First-principles data

formula; symmetry; case; expt.; theory; result
monoclinic Ba₁₂Au₅O₂; #12; -; -; r2SCAN meta-GGA; calculated band gap with spin-orbit coupling 0.00 eV
monoclinic ScAg₈Zn₂; #12; -; -; r2SCAN meta-GGA; "field gradient Vzz (Sc) 0.84 ×10²¹ V/m²; field gradient's asymmetry (Sc) 0.77; quadrupole coupling size (Sc) 4.45 MHz; highest NQR line (Sc) 0.893 MHz; field gradient Vzz (Zn) -1.24 ×10²¹ V/m²; field gradient's asymmetry (Zn) 0.62"
orthorhombic AgBiOSe; #29; -; -; r2SCAN meta-GGA; volume 19 Å³ per atom
monoclinic HgZnP₂O₇; #5; -; -; r2SCAN meta-GGA; "electron density of states mass 0.50 m_e; effective density of conduction states at 300 K 8.8e+18 per cm³; distance to the next conduction band 3.70 eV; hole mass 1.5 m_e; hole density of states mass 2.3 m_e; effective density of valence states at 300 K 8.9e+19 per cm³"
rhombohedral MnPS₃ (manganese phosphorus trisulfide); #148; -; MnPS3 (C2/m): optical gap 2.94 eV (with localised transitions between d levels at lower energies, at 5 K); HSE06 hybrid DFT; calculated band gap 3.1 eV
orthorhombic Bi₂SbAs₃; #59; Mössbauer signal from 121Sb nuclei; -; r2SCAN+rVV10; "isomer shift against InSb (Sb) -4.08 mm/s; quadrupole coupling (Sb) 2.55 mm/s; field gradient Vzz (Sb) -5.82 ×10²¹ V/m²; field gradient's asymmetry (Sb) 0.11"
orthorhombic Na₂ZnGe; #63; -; -; r2SCAN meta-GGA; "mean Bader charge (Na) 0.79 e; mean Bader charge (Zn) -0.21 e; mean Bader charge (Ge) -1.37 e"
orthorhombic PbAlO(BO₃); #60; -; -; r2SCAN meta-GGA; "electron mass (along b) 0.55 m_e; electron mass (along c) 0.60 m_e; electron mass (along a) 1.2 m_e"
Ag8Zn3Al2; C2/m; -; -; r2SCAN meta-GGA; "interband ε2 (0.5 eV) 108; interband ε2 (0.75 eV) 64; interband ε2 (1 eV) 50; interband ε2 (1.25 eV) 35; interband ε2 (1.5 eV) 25; interband ε2 (2 eV) 15"
Rb2GaPuBr6; P21/c; -; -; r2SCAN+U; "electrons per atom (filled shells, Pu 5f) 5.3; band centre from the valence band top (filled shells, Pu 5f) -0.69 eV; electrons per atom (filled shells, Br 4p) 5.4; band centre from the valence band top (filled shells, Br 4p) -2.09 eV"
orthorhombic La₆Zn₂In; #71; -; -; r2SCAN meta-GGA; "mean Bader basin volume (La) 31.2 Å³; mean Bader basin volume (Zn) 27.8 Å³; mean Bader basin volume (In) 42.9 Å³"
monoclinic V₂Ru₃Ir; #10; -; -; r2SCAN meta-GGA; elastic constant (C46) 30.5 GPa